Simulation summary

Ge8SiC in Imm2 | GFN1-xTB (tight binding) | volume per atom: 21.6 Å³/atom
TaIrRhZn in I-4m2, -0.75% uniaxial strain along [001] | HSE06 | volume per atom: 14.6 Å³/atom
platinum antimonide PtSb$_{2}$ in Fm$\bar{3}$m | HSE03 | volume per atom: 23.8 Å³/atom [lab value: PtSb2 (Pa-3): volume = 22.28 Å³/atom (diffraction)]
Si4Se5SO2 in C2 | r2SCAN | volume per atom: 23.2 Å³/atom
K$_{4}$NaNBr$_{2}$ in R$\bar{3}$m | MACE-MPA-0 (machine-learned potential) (remark: doubtful: it relaxed to a cell whose proportions differ from the given one's by over 8%) | volume per atom: 32.1 Å³/atom
lithium oxide Li$_{2}$O in P4$_{2}$/mnm | r2SCAN | volume per atom: 9.4 Å³/atom [lab value: Li2O (Fm-3m): volume = 8.26 Å³/atom (diffraction)]
Hg$_{4}$ZnS$_{2}$Te$_{3}$ in R3m | PBEsol | volume per atom: 29.5 Å³/atom
GaPS₂Se₂ in #5 | LDA | volume per atom: 22.6 Å³/atom
cesium rubidium magnesium hydride CsRb$_{2}$Mg$_{3}$H$_{9}$ in R3m | PBEsol | volume per atom: 15.2 Å³/atom
AlCuSeTe in I2$_{1}$2$_{1}$2$_{1}$ | LDA | volume per atom: 23.3 Å³/atom
AlTaO4 in I41/a | PBEsol | volume per atom: 9.5 Å³/atom [lab value: AlTaO4 (C2/m): volume = 11.73 Å³/atom (diffraction)]
FeCuBaYO$_{5}$ in P4mm, +2% uniaxial strain parallel to [001] | HSE06 (remark: not the ground state) | volume per atom: 13.1 Å³/atom